First-principles data

1. antifluorite Li2S in Fm-3m, -2% uniaxial strain along [111]: PET-OMAD-S (machine-learned potential) cell volume per atom 14.9 Å³ per atom; vs experiment: unstrained Li2S (Fm-3m): volume = 15.62 Å³/atom (diffraction)
2. TiNi2Sn in Fm-3m: revTPSS cell volume per atom 13.8 Å³ per atom; vs experiment: volume = 14.11 Å³/atom (diffraction)
3. AlBN2 in P-4m2, tetragonal: TPSS cell volume per atom 8.2 Å³ per atom
4. dolomite CaMgC2O6 in R-3, rhombohedral: PBE cell volume per atom 11.2 Å³ per atom; vs experiment: volume = 10.72 Å³/atom (diffraction)
5. BaClI in P4/nmm, tetragonal: PBE cell volume per atom 36.9 Å³ per atom
6. Li (lithium metal) in Im-3m, cubic, starting from the I-43d structure: r²SCAN cell volume per atom 21.0 Å³ per atom; vs experiment: volume = 21.63 Å³/atom (293 K, diffraction)
7. TaMo3 in Fm-3m, cubic: PBEsol cell volume per atom 15.8 Å³ per atom
8. zinc-blende ZnS in F-43m, at 4.5 GPa: AM05 cell volume per atom 18.7 Å³ per atom; vs experiment: ZnS (F-43m) at ambient pressure: volume = 20.51 Å³/atom (diffraction)
9. galena (lead(II) sulfide) in Fm-3m, cubic: r²SCAN cell volume per atom 26.6 Å³ per atom; vs experiment: volume = 26.06 Å³/atom (250 K, diffraction)
10. Ag2HgI4 (silver mercury iodide) in P-42m, tetragonal: GFN1-xTB (tight binding) cell volume per atom 38.4 Å³ per atom; vs experiment: volume = 36.41 Å³/atom (diffraction)
11. NaZnAs in P4/nmm, tetragonal: PET-OMAD-S (machine-learned potential) cell volume per atom 20.0 Å³ per atom
12. rocksalt lithium iodide, at 2 gigapascals: r²SCAN cell volume per atom 25.0 Å³ per atom; vs experiment: LiI (Fm-3m) at ambient pressure: volume = 27.00 Å³/atom (diffraction)
13. TlBiSe2 (thallium bismuth selenide) in R-3m, rhombohedral: LDA cell volume per atom 27.6 Å³ per atom
14. CuAu-ordered Ga0.5Al0.5N: r²SCAN cell volume per atom 10.9 Å³ per atom
15. ordered Ga0.5Al0.5P in P3m1, trigonal, at 4 gigapascals: PBEsol cell volume per atom 19.4 Å³ per atom
16. TaZr2TiN4 in P4/mmm, tetragonal: PET-OMat-S (machine-learned potential) cell volume per atom 11.2 Å³ per atom